{"formula": "Ni₄BaAs₃", "sg": "P4/mmm", "xc": "r2SCAN", "bulk modulus [GPa]": 93}
{"formula": "Pt₆Ca₂Si₃", "sg": "P-62m", "xc": "r2SCAN", "bulk modulus [GPa]": 147}
{"formula": "LaCo2SbN", "sg": "Cmcm", "xc": "r2SCAN", "bulk modulus [GPa]": 118}
{"formula": "Pt₆NiMn₂", "sg": "Fmmm", "xc": "r2SCAN", "bulk modulus [GPa]": 217}
{"formula": "Ru₂TbSi₂", "sg": "I4/mmm", "xc": "r2SCAN", "bulk modulus [GPa]": 161}
{"formula": "Ga₂CuSeS₃", "sg": "P1", "xc": "r2SCAN", "bulk modulus [GPa]": 40}
{"formula": "ScPtZn3", "sg": "Pm-3m", "xc": "r2SCAN", "bulk modulus [GPa]": 120}
{"formula": "Ca4GaSnN2", "sg": "Amm2", "xc": "r2SCAN", "bulk modulus [GPa]": 54}
{"formula": "Al₃Dy₂Ge₄", "sg": "Cmce", "xc": "r2SCAN", "bulk modulus [GPa]": 83}
{"formula": "Mn₃SnP₄O₁₆", "sg": "Pm", "xc": "r2SCAN+U", "bulk modulus [GPa]": 46}
{"formula": "Mn₂HoGe₂", "sg": "I4/mmm", "xc": "r2SCAN", "bulk modulus [GPa]": 87}
{"formula": "InAuLa₂", "sg": "Fm-3m", "xc": "r2SCAN", "bulk modulus [GPa]": 57}
{"formula": "stannite ZnCu₂SiSe₄", "xc": "r2SCAN", "bulk modulus [GPa]": 72}
{"formula": "Pt₂VTi", "sg": "P4/mmm", "xc": "r2SCAN", "bulk modulus [GPa]": 216}
{"formula": "CoNiP₂S₆", "sg": "C2", "xc": "r2SCAN+rVV10", "bulk modulus [GPa]": 39}
{"formula": "Ba7PdAg4", "sg": "Cm", "xc": "r2SCAN", "bulk modulus [GPa]": 18}
{"formula": "Ba4YZn5", "sg": "P4/mmm", "xc": "r2SCAN", "bulk modulus [GPa]": 28}
{"formula": "CaN₂", "sg": "C2/c", "experimental value": "CaN2 (I4/mmm): bulk modulus = 89 GPa (298 K, synchrotron powder XRD in a diamond-anvil cell)", "xc": "r2SCAN", "bulk modulus [GPa]": 77}
{"formula": "Mg₂Sr₃P₄", "sg": "C2/m", "xc": "r2SCAN", "bulk modulus [GPa]": 53}
{"formula": "Au2CuSi", "sg": "Imm2", "xc": "r2SCAN", "bulk modulus [GPa]": 117}
{"formula": "PtCrTi₂N", "sg": "P4/mmm", "xc": "r2SCAN", "bulk modulus [GPa]": 206}
{"formula": "CrPSe₄", "sg": "C2/m", "xc": "r2SCAN+rVV10", "bulk modulus [GPa]": 30}
{"formula": "TaTiSi₂P₂", "sg": "P4mm", "xc": "r2SCAN", "bulk modulus [GPa]": 163}
{"formula": "In₃ZnAsTe₄", "sg": "P1", "xc": "r2SCAN+rVV10", "bulk modulus [GPa]": 35}
{"formula": "Sc5NiGa4", "sg": "P4/mmm", "xc": "r2SCAN", "bulk modulus [GPa]": 90}
{"formula": "Rh₅VTi₆", "sg": "Cmmm", "xc": "r2SCAN", "bulk modulus [GPa]": 198}
{"formula": "Zr₄Mg", "sg": "I4/m", "xc": "r2SCAN", "bulk modulus [GPa]": 80}
{"formula": "Pd₃MnO₈", "sg": "R-3m", "xc": "r2SCAN", "bulk modulus [GPa]": 96}
{"formula": "AuMnTi₂", "sg": "P4/mmm", "xc": "r2SCAN", "bulk modulus [GPa]": 117}
{"formula": "Al₂Sc₆ON", "sg": "Fm-3m", "xc": "r2SCAN", "bulk modulus [GPa]": 112}
{"formula": "Ce2SeF4", "sg": "R-3m", "xc": "r2SCAN+U", "bulk modulus [GPa]": 101}
{"formula": "SnKS₄", "sg": "P2₁/c", "xc": "r2SCAN+rVV10", "bulk modulus [GPa]": 24}